DFT results

## wurtzite-stannite copper cadmium germanium sulfide
r2SCANh results
volume: 20 Å³/atom
experiment: volume = 19.85 Å³/atom (diffraction)

## TiNiIr2 in P4/mmm
DFT (r2SCAN) results
volume: 13 Å³/atom